Computed values

r2SCAN+rVV10 run on orthorhombic LiAgFe2Te4 (P222, no. 16) finished: calculated smallest valence-to-conduction band separation at the same k-point = 0.60 eV
hybrid DFT (HSE06) run on CsScTeS (Pnma) finished: calculated smallest valence-to-conduction band separation at the same k-point = 1.85 eV
r2SCAN+D4 run on tetragonal LiSiBO4 (I-4, no. 82) finished: calculated smallest valence-to-conduction band separation at the same k-point = 7.96 eV
hybrid DFT (HSE06) run on tetragonal Tl2AgAsSe4 (I-42m, no. 121) finished: calculated smallest valence-to-conduction band separation at the same k-point = 1.01 eV
r2SCAN+U run on 2H-BaMnO3 (P63/mmc, no. 194) finished: calculated smallest valence-to-conduction band separation at the same k-point = 2.75 eV
hybrid DFT (HSE06) run on cubic Na3VSe4 (I-43m, no. 217) finished: calculated smallest valence-to-conduction band separation at the same k-point = 1.44 eV
hybrid DFT (HSE06) run on tetragonal PTeO4F (P4/n, no. 85) finished: calculated smallest valence-to-conduction band separation at the same k-point = 5.84 eV
r2SCAN+U run on CrTiF6 (P-1) finished: calculated smallest valence-to-conduction band separation at the same k-point = 1.51 eV
hybrid DFT (HSE06) run on monoclinic Cu2Al4Te7 (C2, no. 5) finished: calculated smallest valence-to-conduction band separation at the same k-point = 2.27 eV
hybrid DFT (HSE06) run on monoclinic Pb2Ni5O12 (P2/m, no. 10) finished: calculated smallest valence-to-conduction band separation at the same k-point = 1.49 eV
DFT (r2SCAN) run on orthorhombic CaF2 (Pnma, no. 62), spin-unpolarized finished: calculated smallest valence-to-conduction band separation at the same k-point = 8.72 eV; vs experimental value: CaF2 (Fm-3m): smallest direct gap 12.1 eV (far-UV reflectance)
hybrid DFT (HSE06) run on orthorhombic Cs2NaGaP2 (Ibam, no. 72) finished: calculated smallest valence-to-conduction band separation at the same k-point = 2.20 eV
hybrid DFT (HSE06) run on rhombohedral NaSbSe2 (R-3m, no. 166) finished: calculated smallest valence-to-conduction band separation at the same k-point = 1.38 eV; vs experimental value: NaSbSe2 (Fm-3m): band gap 1.3 eV (298 K, approximate)
hybrid DFT (HSE06) run on rhombohedral RbThSbSe (R3m, no. 160) finished: calculated smallest valence-to-conduction band separation at the same k-point = 1.67 eV
DFT (r2SCAN) run on triclinic Sr2Sc2(B2O5)(BO3)2 (P-1, no. 2) finished: calculated smallest valence-to-conduction band separation at the same k-point = 5.07 eV
hybrid DFT (HSE06) run on triclinic AgMgZnF7 (P1, no. 1) finished: calculated smallest valence-to-conduction band separation at the same k-point = 3.00 eV
hybrid DFT (HSE06) run on hexagonal AgCrSe2 (P63mc, no. 186) finished: calculated smallest valence-to-conduction band separation at the same k-point = 1.57 eV; vs experimental value: AgCrSe2 (R3m): smallest direct gap 0.84 eV (film, 100 nm, optical absorption edge)
r2SCAN+rVV10 run on hexagonal Ra3MnS5 (P63/m, no. 176) finished: calculated smallest valence-to-conduction band separation at the same k-point = 1.22 eV
hybrid DFT (HSE06) run on orthorhombic TiSnF8 (Cmmm, no. 65) finished: calculated smallest valence-to-conduction band separation at the same k-point = 5.97 eV
hybrid DFT (HSE06) run on tetragonal LiGeBO4 (I-4, no. 82) finished: calculated smallest valence-to-conduction band separation at the same k-point = 7.08 eV
hybrid DFT (HSE06) run on RaTe2 (C2/c) finished: calculated smallest valence-to-conduction band separation at the same k-point = 1.06 eV
r2SCAN+U run on monoclinic Na2CuMnF6 (P21/c, no. 14) finished: calculated smallest valence-to-conduction band separation at the same k-point = 0.48 eV
DFT (r2SCAN) run on NaCuNb2S4 (R-3m) finished: calculated smallest valence-to-conduction band separation at the same k-point = 1.29 eV
hybrid DFT (HSE06) run on Cs2InGaF6 (Fm-3m) finished: calculated smallest valence-to-conduction band separation at the same k-point = 5.26 eV
hybrid DFT (HSE06) run on chalcopyrite CuAlTe2 finished: calculated smallest valence-to-conduction band separation at the same k-point = 2.26 eV; vs experimental value: band gap 2.06 eV
hybrid DFT (HSE06) run on orthorhombic BeClF (P212121, no. 19) finished: calculated smallest valence-to-conduction band separation at the same k-point = 8.18 eV
DFT (PBE) run on Cs2RbYF6 (Fm-3m) finished: calculated smallest valence-to-conduction band separation at the same k-point = 6.23 eV
hybrid DFT (HSE06) run on KCu3Te2 (P63/mmc) finished: calculated smallest valence-to-conduction band separation at the same k-point = 1.85 eV
hybrid DFT (HSE06) run on tetragonal RbTlF4 (P4/mmm, no. 123) finished: calculated smallest valence-to-conduction band separation at the same k-point = 5.41 eV, D_calc = 4.68 g/cm3, decomposition energy (negative if stable) = 76 meV/atom; vs experimental value: RbTlF4 (Pca21): density 5.77 g/cm³ (measured density)
r2SCAN+U run on monoclinic Cr4F11 (C2/c, no. 15) finished: calculated smallest valence-to-conduction band separation at the same k-point = 2.86 eV
DFT (r2SCAN) run on cubic KCrSe2 (Fd-3m, no. 227) finished: calculated smallest valence-to-conduction band separation at the same k-point = 1.09 eV
hybrid DFT (HSE06) run on tetragonal Tl2AuTaTe4 (I-42m, no. 121) finished: calculated smallest valence-to-conduction band separation at the same k-point = 0.91 eV